Calculated properties

compound & symmetry & system & theory & V/N [Å³ per atom] & lab value \\
\hline
orthorhombic Sc4InN5 & Immm & - & PET-OMAD-S (machine-learned potential) & 11.4 & - \\
tetragonal NbZn2Ag & P4/mmm & - & LDA & 14.9 & - \\
ZrGeO4 & Cmmm & at 4 GPa & PBEsol & 10.9 & ZrGeO4 (I41/a) at ambient pressure: volume 10.41 Å³/atom (diffraction) \\
orthorhombic SrS3 & Aea2 & - & vdW-DF3-opt2 & 24.3 & - \\
orthorhombic Ga2TaNbO8 & Cmmm & - & PBEsol & 10.9 & - \\
orthorhombic Hf2AlSi2 & Immm & - & LDA & 16.0 & - \\
cubic HfNi3 & Pm-3m & - & revTPSS & 12.4 & - \\
tetragonal Sb4GaNAs4 & I-4 & - & PET-OMAD-S (machine-learned potential) & 23.7 & - \\
L21 TiPd2In & - & - & r2SCAN & 16.5 & - \\
cubic ZrTiMoLi & F-43m & - & LDA & 16.0 & - \\
monoclinic LiVS3 & Cm & - & optB88-vdW & 21.8 & - \\
tetragonal K2AlF5 & P4/mmm & - & r²SCAN+D3(BJ)-ATM & 15.8 & volume 16.45 Å³/atom (diffraction) \\
MgAu2F8 & C2/m & - & LDA & 12.9 & MgAu2F8 (P21/c): volume 14.02 Å³/atom (diffraction) \\
Hf2CrMn3 & R-3m & +0.75% uniaxial strain along [1-100] & PBEsol & 13.8 & - \\
cubic RhCu2Al & F-43m & - & r2SCAN & 12.6 & - \\
rhombohedral Au3O2 & R-3m & - & r2SCAN & 16.5 & - \\
monoclinic Sc2PdPtZn & Cm & - & r2SCAN & 18.0 & - \\
gamma-GeTe & Pnma & +2% biaxial strain in the (001) plane & r²SCAN+rVV10 & 27.9 & unstrained GeTe (Fm-3m): volume 26.81 Å³/atom (diffraction) \\
rhombohedral Au2Cd3 & R-3m & - & r2SCAN & 19.4 & - \\
Zn6S5Te & Cm & +1% uniaxial strain along [010] & PBEsol & 20.6 & - \\
monoclinic TaWRu4Rh2 & C2/m & - & r²SCAN+SOC & 14.3 & - \\
tetragonal CsLi2F3 & I4/mmm & - & r2SCAN & 13.4 & - \\
tetragonal Ta2Ru & I4/mmm & - & HSE06 & 16.3 & - \\
rhombohedral W3N2 & R-3c & - & HSE06 & 11.2 & - \\
Ta3S2 & I4/mmm & - & vdW-DF2 & 19.7 & Ta3S2 (Aem2): volume 18.05 Å³/atom (diffraction) \\
triclinic Hf3Zr3C & P1 & - & HSE06 & 20.8 & - \\
hexagonal KBC & P63/mmc & - & LDA & 11.0 & - \\
triclinic NS2O & P-1 & at 6 GPa & r²SCAN+D3(BJ) & 14.5 & - \\
tetragonal RbMnSe2 & I-4m2 & - & r2SCAN & 28.4 & - \\
monoclinic Li2BiSbO4 & P2/m & - & PBEsol & 12.9 & - \\
monoclinic PtNiAl2 & Cm & - & PBEsol & 13.3 & - \\
orthorhombic LiSi2P3 & Imm2 & - & HSE06 & 18.9 & - \\